GaAlS3 (R32), neutral Al-on-Ga antisite, 40-atom cell
functional: mTASK
computed width of the largest electronic gap close to EF: 2.518 eV
computed HOMO-LUMO gap: 2.518 eV

Ga4Al2PAs5 (R3), nitrogen on the phosphorus site (N_P), 1 out of 4
functional: DFT-PBEsol
computed width of the largest electronic gap close to EF: 0.386 eV
computed HOMO-LUMO gap: 0.386 eV

SrCuSF (P4/nmm)
functional: DSH
computed width of the largest electronic gap close to EF: 3.902 eV
computed HOMO-LUMO gap: 3.902 eV
experimental value: band gap = 3.1 eV

Pb5SnS5Se (Pm), neutral lead-site vacancy (V_Pb) (site 5 of 5), 24 atoms/cell
functional: DFT-HSE06
computed width of the largest electronic gap close to EF: 0.609 eV
computed HOMO-LUMO gap: 0.000 eV

HgZnSeTe (R3m), neutral zinc on the mercury site (Zn_Hg) (next to 3 Se and 1 Te), 32 atoms/cell
functional: DFT-HSE06
computed width of the largest electronic gap close to EF: 0.693 eV
computed HOMO-LUMO gap: 0.693 eV

WMoS3Te (Pm), neutral tellurium on the molybdenum site (Te_Mo) (next to 5 S and 1 Te), 24 atoms/cell
functional: HSE06+D3(BJ)
computed width of the largest electronic gap close to EF: 0.412 eV
computed HOMO-LUMO gap: 0.344 eV

In5Al2As7 (I-4m2), neutral In-on-Al antisite, 28-atom cell
functional: DFT-HSE06
computed width of the largest electronic gap close to EF: 0.918 eV
computed HOMO-LUMO gap: 0.918 eV

LiYS2 (I4_1/amd), neutral lithium self-interstitial (Li_i), 32 atoms/cell
functional: DFT-PBEsol
computed width of the largest electronic gap close to EF: 1.820 eV
computed HOMO-LUMO gap: 0.000 eV

24R-SiC
functional: HISS
computed width of the largest electronic gap close to EF: 3.141 eV
computed HOMO-LUMO gap: 3.141 eV
experimental value: band gap = 2.73 eV (24-layer polytype, optical)

ordered Sn1.5Si1.5N4 (C2)
functional: DFT-HSE06
computed width of the largest electronic gap close to EF: 2.786 eV
computed HOMO-LUMO gap: 2.786 eV

Mg3Ga2Si3N8 (P-4)
functional: DSH
computed width of the largest electronic gap close to EF: 5.068 eV
computed HOMO-LUMO gap: 5.068 eV

In6PAs5 (R3), neutral Cu interstitial, 24-atom cell
functional: DFT-HSE06
computed width of the largest electronic gap close to EF: 0.334 eV
computed HOMO-LUMO gap: 0.000 eV

Sr2Nb2O7 (C2/m), neutral oxygen-site vacancy (V_O) (2-fold site), 33 atoms/cell
functional: DFT-PBEsol
computed width of the largest electronic gap close to EF: 2.318 eV
computed HOMO-LUMO gap: 2.318 eV
experimental value: undoped Sr2Nb2O7 (layered perovskite, Cmc21): band gap = 4.0 eV

In4Ga2Te3Se3 (Cm)
functional: HSE06+D3(BJ)
computed width of the largest electronic gap close to EF: 0.891 eV
computed HOMO-LUMO gap: 0.891 eV

KBiSSe (R3m)
functional: HSE12
computed width of the largest electronic gap close to EF: 2.131 eV
computed HOMO-LUMO gap: 2.131 eV

Cd2Zn2STe3 (Pm)
functional: DFT-PBEsol
computed width of the largest electronic gap close to EF: 0.697 eV
computed HOMO-LUMO gap: 0.697 eV